| crystal | symmetry | case | experimental value | functional | remark | result |
|---|---|---|---|---|---|---|
| alpha-VSO5 | - | spins ferromagnetic | - | PBE | - | largest atomic spin magnetic moment 1.153 μ_B |
| Cr3NiO6 | R3 | - | - | PBE | not the ground state | largest atomic spin magnetic moment 2.689 μ_B |
| Bi2CoFeO6 | R3 | - | - | RPBE | - | largest atomic spin magnetic moment 3.521 μ_B |
| Ca2MgCo9 | R3m | - | - | PBE | - | largest atomic spin magnetic moment 1.710 μ_B |
| La2TiGaO6 | R-3 | - | - | PBEsol | - | largest atomic spin magnetic moment 0.710 μ_B |
| InCr2FeO4I4 | - | atomically thin sheet | - | HSE06 | not the ground state | largest atomic spin magnetic moment 3.944 μ_B |
| K4CuNiF8 | P4/mmm | - | - | PBE+U | - | largest atomic spin magnetic moment 1.850 μ_B |
| MgVPCl | P4/mmm | on the lattice of MgVPBr | - | revPBE | - | largest atomic spin magnetic moment 2.617 μ_B |
| FePb2TaO6 | Fm-3m | +2% biaxial strain in the (111) plane | unstrained FePb2TaO6 (alloy, R3m): ordered moment = 3.08 μB (for Fe, 10 K, neutron powder diffraction) | PBE | doubtful | largest atomic spin magnetic moment 3.994 μ_B |
| SrMnSbF | P4/nmm | +1.5% biaxial strain in the (001) plane | - | r2SCAN | - | largest atomic spin magnetic moment 4.120 μ_B; energy relative to the unstrained structure 2.174 meV/atom; direction-averaged in-plane stress σ_ip (positive for tension) 1.113 GPa |
| perovskite KCoF3 | Pm-3m | - | ordered moment = 3.33 μB (powder, for Co, neutron diffraction) | LDA | not the ground state | largest atomic spin magnetic moment 2.553 μ_B |
| NaLa4NiO8 | Cmmm | - | - | r2SCAN | - | largest atomic spin magnetic moment 0.830 μ_B |
| Rh4CoPb2P | Pbam | - | - | PBE | - | largest atomic spin magnetic moment 1.130 μ_B |
| Na6Li2Fe5O10 | Cm | - | - | r2SCAN | - | largest atomic spin magnetic moment 3.600 μ_B |
| LaMnFeGe2 | I-4m2 | - | - | PBEsol | - | largest atomic spin magnetic moment 2.668 μ_B |
| Y3MnAu5 | R-3 | - | - | PBE | - | largest atomic spin magnetic moment 3.940 μ_B |
| CoIO4 | Pnma | - | - | r2SCAN | - | largest atomic spin magnetic moment 2.790 μ_B |
| FeInO3 | R32 | at 4 GPa | - | r2SCAN+rVV10 | - | largest atomic spin magnetic moment 3.806 μ_B |
| V2Bi2Ga2O9 | Pbam | - | - | r2SCAN | - | largest atomic spin magnetic moment 1.780 μ_B |
| MnHgSe2 | Cm | +1% uniaxial strain along [001] | - | PBE | - | largest atomic spin magnetic moment 4.108 μ_B; energy relative to the unstrained structure 0.336 meV/atom; tension-positive uniaxial stress 0.393 GPa |
| VCrCl6 | - | atomically thin sheet, +3% biaxial strain in its plane | - | r2SCAN | - | largest atomic spin magnetic moment 2.969 μ_B |
| K2CuCl4 | P4/mmm | on the lattice of K2PdCl4 | - | optB88-vdW | - | largest atomic spin magnetic moment 0.434 μ_B |
| Mn2SeTe | P-6m2 | -0.8% biaxial strain in the (0001) plane | - | PBE | - | largest atomic spin magnetic moment 3.868 μ_B; energy relative to the unstrained structure 1.058 meV/atom; direction-averaged in-plane stress σ_ip (positive for tension) -0.695 GPa |
| CrFe4Co10Ga5 | R-3m | - | - | PBE | - | largest atomic spin magnetic moment 2.790 μ_B |